Computed values

## CdHg₆Te₇ (space group R3m), in the MgHg₆Te₇ lattice
r2SCAN results
average nearest-neighbor distance ⟨d_NN⟩: 2.838 Å
average of the 4 shortest interatomic distances from the Cd site: 2.835 Å

## Ra2ZnSO6 (space group Fm-3m)
revTPSS results
remark: doubtful: it includes the strain energy of another functional's geometry
ΔE_f: -1.63 eV atom⁻¹

## AlMoN₂ (space group I4₁/amd)
PBEsol results
ΔE_f: -0.70 eV atom⁻¹

## AsGePb₃Sb₃Sr₂ (space group Cm)
PBEsol results
Hill shear modulus: 22.43 GPa
E_Hill: 56.28 GPa
highest zone-center phonon frequency of the computed cell: 165.3 cm^-1
E_mix (ref. Sr₂Ge₄Sb₃As and Sr₂Pb₄Sb₃As, both Cm): 0.443 meV per atom
isotropic Poisson ratio (VRH): 0.255
longitudinal sound velocity v_l (polycrystalline): 3.113 km/s

## Mo₂S₇SeW₂ (space group P3m1), (0001) in-plane biaxial strain of +1.5%
r2SCAN+D3(BJ) results
frequency of the lowest Γ-point optical mode (negative values denote imaginary frequencies): 17.66 cm^-1

## GeF4 (space group I-43m), at 2 GPa
DD-RSH-CAM results
calculated E_gap: 13.26 eV

## AlN₃PSb₃ (space group P3m1)
HSE06 results
remark: doubtful: the cell is unstable against strain in DFT
second-order elastic constant C11: 66.67 GPa
second-order elastic constant C12: 170.8 GPa
second-order elastic constant C13: 51.76 GPa
second-order elastic constant C33: 147.4 GPa
second-order elastic constant C44: 15.89 GPa

## InRbS₂ (space group I4̄m2)
r2SCAN results
ρ_calc: 3.975 g/cm^3
average nearest-neighbor distance ⟨d_NN⟩: 2.730 Å
a: 3.928 Å
c: 14.32 Å
average of the 8 shortest interatomic distances from the Rb site: 3.453 Å

## Rh₃TaTi₂ (space group P4/mmm)
SevenNet-l3i5 (machine-learned potential) results
average volume per atom: 15.5 Å³/atom

## CdCu₂SSeSiTe₂ (space group Cm), [100], [010] shear strain component = +1.2%
PBEsol results
frequency of the lowest Γ-point optical mode (negative values denote imaginary frequencies): 40.61 cm^-1

## GeO₄Sn₃ (space group I4mm)
rVV10 results
average volume per atom: 17.8 Å³/atom

## LaPO4 (space group I41/a)
HSE06 results
average volume per atom: 12.3 Å³/atom
measured: LaPO4 (P21/c): volume 12.66 Å³/atom (diffraction)

## BrH₄ILiNaO₂ (space group Pm), P = 8 GPa
r2SCAN results
longest Li–neighbour distance in the first coordination sphere: 1.916 Å
volumetric strain: -21.24 %

## LaNRh₂Si₂ (space group I4/mmm), (100) in-plane biaxial strain of +1.5%
HSE06 results
average volume per atom: 15.9 Å³/atom

## Rh₄TiZn₃ (space group P4/mmm)
PET-OMAD-S (machine-learned potential) results
remark: without LO-TO splitting
ω_max(Γ): 273 cm^-1

## Nb₈S₃Te (space group I4mm)
rVV10 results
ΔE_f: -0.59 eV atom⁻¹

## Al₂As₃In₂P (space group P4̄m2), (110) in-plane biaxial strain of -1%
PBEsol results
calculated E_gap: 0.85 eV

## MoAl2 (space group Cmcm)
PBEsol results
Θ_D (elastic): 579.0 K

## Ag₂KPS₄ (space group I4̄2m)
HSE06 results
calculated E_gap: 2.39 eV
measured: band gap 2.92 eV (powder, optical absorption edge)

## AlScZr₂ (space group P4/mmm)
vdW-DF-cx results
D(E) averaged from about 0.2 eV below to about 0.2 eV above E_F: 0.989 states/eV per atom

## C₃Sn₂ (space group I4̄m2)
PBEsol results
frequency of the lowest Γ-point optical mode (negative values denote imaginary frequencies): -572.7 cm^-1

## full-Heusler Co₂FeGa
SCAN+rVV10 results
D(E) averaged from about 0.2 eV below to about 0.2 eV above E_F: 0.320 states/eV per atom
average Fermi velocity: 5.614 10⁵ m/s
spin polarization ratio near the Fermi energy: 21.18 %
maximum local spin moment: 2.878 μ_B

## Ca₂O₄Pt (space group Cmmm)
r2SCAN results
remark: without LO-TO splitting
ω_max(Γ): 544 cm^-1

## In₄NPSb₂ (space group Amm2)
PET-MAD-S 1.6 (machine-learned potential) results
frequency of the lowest Γ-point optical mode (negative values denote imaginary frequencies): 41.18 cm^-1